Simulation summary

Crystal & Space group & Case & lab value & Functional & Remark & Cell volume per atom [Å3/atom] \\
\hline
hexagonal WO3 & P6/mmm & - & volume = 14.99 Å³/atom (diffraction) & DFT (PBEsol) & - & 14.8 \\
ZnHgSeTe & Pmm2 & +0.5% biaxial strain in the (100) plane & - & DFT (PBE) & - & 30.1 \\
SrAl6HfO12 & C2 & -0.75% biaxial strain in the (001) plane & - & SevenNet-l3i5+D3(BJ) (machine-learned potential) & - & 11.8 \\
perovskite KNiF3 & Pm-3m & +1.6% biaxial strain in the (001) plane & - & RPBE & doubtful & 14.2 \\
zirconium monogermanide & Fm$\bar{3}$m, #225 & - & - & DFT (PBE) & - & 20.6 \\
B$_2$NP & R3m, #160 & (0001)-plane biaxial strain: +2% & - & DFT-LDA & - & 8.9 \\
BaSnP2O8 & C2/m & +2.4% uniaxial strain along [001] & unstrained BaSnP2O8 (C2/m): volume = 14.13 Å³/atom (293 K, diffraction) & DFT (PBE) & - & 15.2 \\
zirconium titanate & Cm, #8 & (010)-plane biaxial strain: +2.4% & - & PET-MAD-S 1.6 (machine-learned potential) & - & 13.8 \\
TiW & Cmmm, #65 & (010)-plane biaxial strain: +2% & - & EAM (force field) & - & 17.2 \\
Ru4PdNi3Si4 & Pm & -1% uniaxial strain along [010] & - & DFT (PBEsol) & - & 12.2 \\
CoRu$_3$Si$_4$ & Pm, #6 & - & - & DFT (PBE) & - & 13.2 \\
KCd$_4$P$_3$ & R$\bar{3}$m, #166 & - & volume = 24.20 Å³/atom (200 K, diffraction) & r2SCAN meta-GGA & - & 24.5 \\
Sc3InN4 & Pm-3m & -1.6% biaxial strain in the (001) plane & - & WC & - & 11.4 \\
Tl2MoO6 & P-31m & - & - & vdW-DF-C09 & - & 13.0 \\
Na2CuInP2 & P-4m2 & - & - & PET-OMAD-S (machine-learned potential) & - & 19.5 \\
ZnCdB$_4$H$_{16}$ & Cmm2, #35 & - & - & PET-OMat-S (machine-learned potential) & - & 9.1 \\
orthorhombic ZnGeN2 & Pna21 & -0.5% biaxial strain in the (100) plane & unstrained ZnGeN2 (Pna21): volume = 11.40 Å³/atom (diffraction) & PET-OMat-S (machine-learned potential) & - & 11.7 \\
CaZn$_2$P$_2$ & P$\bar{3}$m1, #164 & (0001)-plane biaxial strain: -1% & unstrained CaZn2P2 (P-3m1): volume = 19.31 Å³/atom (diffraction) & PET-MAD-S 1.6 (machine-learned potential) & - & 18.8 \\
HfV2O6 & C222 & -2% biaxial strain in the (100) plane & - & SevenNet-l3i5 (machine-learned potential) & - & 21.0 \\
Au2CuSn3 & C2/m & - & - & DFT (PBEsol) & - & 21.1 \\
Ti2CN & R-3m & +1.5% uniaxial strain along [1-100] & - & PET-MAD-S 1.6 (machine-learned potential) & - & 9.9 \\
CoZn & P6/mmm & spins ferromagnetic & - & DFT (PBE) & - & 14.6 \\
SnSi$_3$Ge$_4$ & Cm, #8 & 42% unlike-species pairs, Cm ordering & - & DFT (PBE) & - & 23.8 \\
HfZrTi$_2$O$_8$ & C2/m, #12 & - & - & DFT (PBEsol) & - & 10.2 \\